Simulation summary

[r2SCAN] tetragonal Cu2YGeSi in I4mm, no. 107: width of the hyperbolic frequency range = 0.00 eV, average interband ε₂ between 800 and 2500 nm = 23
[r2SCAN+U] triclinic Np2Na2RbO7 in P-1, no. 2: first-neighbor distance r(Np–O) = 1.93 Å, first-neighbor distance r(Na–O) = 2.26 Å, first-neighbor distance r(Rb–O) = 3.04 Å
[r2SCAN] orthorhombic ScCeS3 in Pnma, no. 62: magnetic moment = 0.00 μB per atom
[r2SCAN] tetragonal Ga2GeS in I-42d, no. 122: band-gap shift per unit pressure = 105 meV/GPa, theoretical volumetric deformation potential of the energy gap = -6.76 eV, theoretical volume deformation potential of the minimum direct band gap = -6.76 eV, bulk modulus of elasticity = 64.6 GPa
[HSE06] cubic Ba4GeAs4 in P-43n, no. 218: theoretical direct band gap = 1.47 eV, theoretical band gap with SOC = 1.38 eV
[r2SCAN] base-centered orthorhombic (BCO) NiTi: occupation n_3d per Ti atom = 2.9, titanium 3d band centre (filled states only, Fermi level at zero) = -2.11 eV, occupation n_3d per Ni atom = 8.8, nickel 3d band centre (filled states only, Fermi level at zero) = -2.62 eV
[r2SCAN+rVV10] K2GaI3 in Immm: principal component of the electric field gradient at the potassium site = 0.22 ×10²¹ V/m², electric field gradient asymmetry η at the potassium nucleus = 0.84, unsigned quadrupole coupling constant (QCC) of K = 0.325 MHz, highest ν_NQR(K) = 0.180 MHz, principal component of the electric field gradient at the gallium site = 0.48 ×10²¹ V/m², electric field gradient asymmetry η at the gallium nucleus = 0.79
[r2SCAN] Sc4RuIr in P4/mmm: real part of the relative permittivity at 633 nm = -1.6, dielectric loss factor ε″ at 633 nm wavelength = 15
[r2SCAN] tetragonal AgPtRh in P4/nmm, no. 129: ε″ (interband, 0.5 eV) = 149, ε″ (interband, 0.75 eV) = 91, ε″ (interband, 1 eV) = 65, ε″ (interband, 1.25 eV) = 54, ε″ (interband, 1.5 eV) = 40, ε″ (interband, 2 eV) = 24
[r2SCAN shifted to the HSE06 gap] tetragonal CrAg2BaS4 in I-42m, no. 121: theoretical absorption threshold measured from the band-gap energy = 0.27 eV, E_onset (direct absorption, α = 10/μm) = 1.49 eV, linear absorption coefficient (direct transitions, 589 nm) = 17 per μm, ideal solar conversion efficiency of a 0.5 micron thick PV cell without phonon-assisted absorption = 23.9 %
[r2SCAN] cubic CuPdIrTi in F-43m, no. 216: ħω_p (intraband, unscreened) = 3.35 eV, energy of the lowest plasmon mode = 12.83 eV, solar absorptivity of the opaque material = 39 %, visible light transmittance of a 10 nm film = 20 %, average interband ε₂ between 800 and 2500 nm = 55
[r2SCAN] Sr2LuOsO6 in P21/c: formation energy = -2.77 eV per atom
[r2SCAN+rVV10] triclinic AuCsBr2Cl6 in P1, no. 1: formation energy = -0.74 eV per atom
[r2SCAN] monoclinic Fe2ZrScGe2C in Cm, no. 8: largest spin magnetic moment in an atom-centered sphere = 2.22 Bohr magnetons
[r2SCAN+U] orthorhombic Fe6Co2Sr7BaO24 in Amm2, no. 38: magnetic moment = 0.75 μB per atom
[r2SCAN] tetragonal GaNb2Ti in P4/mmm, no. 123: lightness (L*) = 81, a* coordinate in CIELAB color space = 2, colour coordinate b* = 2, CIE 1976 a,b chroma = 3
[r2SCAN] monoclinic TmHoNa2S4 in P2/m, no. 10: hole eff. mass (a direction) = 0.69 mₑ, m*h,b = 0.70 mₑ, out-of-plane hole effective mass (⊥ ab) = 3.5 mₑ
[r2SCAN] orthorhombic ZnAu14Cu in Amm2, no. 38: Fermi-level DOS projected onto Cu 3d orbitals (per eV per Cu atom) = 0.082, Fermi-level DOS projected onto Au 5d orbitals (per eV per Au atom) = 0.079, Fermi-level DOS projected onto Zn 3d orbitals (per eV per Zn atom) = 0.004
[r2SCAN+rVV10] Cs3Ag2PdBr9 in P-3m1: reflectance (λ = 450 nm) = 8 %, reflectance (λ = 550 nm) = 18 %, reflectance (λ = 633 nm) = 38 %, reflectance (λ = 650 nm) = 38 %
[r2SCAN] Zr2Cu2Ga in P4/mbm: unsigned quadrupole coupling constant (QCC) of Cu = 9.38 MHz, highest ν_NQR(Cu) = 5.33 MHz, principal component of the electric field gradient at the gallium site = 3.69 ×10²¹ V/m², electric field gradient asymmetry η at the gallium nucleus = 0.00, unsigned quadrupole coupling constant (QCC) of Ga = 15.2 MHz, highest ν_NQR(Ga) = 7.62 MHz
[r2SCAN] rhombohedral NaTiGeP3O12 in R-3, no. 148: ΔE_hull = 2 meV atom⁻¹, energy of cohesion = 5.49 eV per atom, density = 3.30 g cm⁻³
[r2SCAN+rVV10] tetragonal Rb3CsS2 in P-4m2, no. 115: in-plane electron effective mass m*ab = 0.36 mₑ, electron effective mass along [001] = 0.37 mₑ
[r2SCAN] monoclinic PbAg2O2 in C2/c, no. 15: Pugh's ratio B/G = 3.02, compressional wave velocity = 2.86 km s⁻¹, speed of sound (transverse waves) = 1.37 km s⁻¹, average sound velocity = 1.54 km s⁻¹, Debye temperature (ΘD) = 176 K, minimum lattice contribution to the thermal conductivity = 0.46 W m-1 K-1
[r2SCAN] Ba3Mg7Ge4 in C2/m (remark: metallic, and in good metals electrons carry most of the heat): Pugh's ratio B/G = 1.41, compressional wave velocity = 4.41 km s⁻¹, speed of sound (transverse waves) = 2.66 km s⁻¹, average sound velocity = 2.94 km s⁻¹, Debye temperature (ΘD) = 295 K, minimum lattice contribution to the thermal conductivity = 0.62 W m-1 K-1
[r2SCAN] orthorhombic Zn7Cu2Pd2 in Imm2, no. 44: ħω_p (intraband, unscreened) = 6.96 eV, lowest of the three principal unscreened plasma energies = 6.42 eV, energy of the lowest plasmon mode = 12.84 eV, −Re(ε)/Im(ε) at a wavelength of 633 nm = 1.0, solar absorptivity of the opaque material = 26 %, visible light transmittance of a 10 nm film = 31 %
[r2SCAN] tetragonal In3Au4Sr2Ge in P-4m2, no. 115: mean atomic volume = 24.3 Å³ per atom
[HSE06] cubic InSr2SbO6 in Fm-3m, no. 225: theoretical direct band gap = 3.20 eV, theoretical band gap with SOC = 3.20 eV, theoretical lowest direct bandgap including spin-orbit interaction = 3.20 eV [lab value: InSr2SbO6 (P21/c): band gap 4.2 eV (powder, diffuse reflectance)]
[r2SCAN] rhombohedral PuS in R-3m, no. 166: DOS at the Fermi level = 0.45 per eV per atom
[r2SCAN] orthorhombic Zn4Pt2LaCa in Amm2, no. 38: theoretical E_gap = 0.00 eV
[r2SCAN] tetragonal Al4Ga3InSr2 in P-4m2, no. 115: first-neighbor distance r(Ga–Al) = 2.54 Å, first-neighbor distance r(In–Al) = 2.72 Å, first-neighbor distance r(Sr–Al) = 3.42 Å
[HSE06] trigonal CoMgIO6 in P312, no. 149: theoretical direct band gap = 4.37 eV, theoretical band gap with SOC = 3.88 eV, theoretical lowest direct bandgap including spin-orbit interaction = 4.37 eV
[r2SCAN] tetragonal Pd3NiCa2As4 in P-4m2, no. 115: real part of the relative permittivity at 633 nm = -7.1, dielectric loss factor ε″ at 633 nm wavelength = 8.5